How well do first-principles methods describe CH4LiN3 (P21/c)?

### Volume
| source | value | notes |
|---|---|---|
| r²SCAN+rVV10 | 7.77 Å³/atom | calculated |
| expt. | 8.04 Å³/atom | 100 K, diffraction |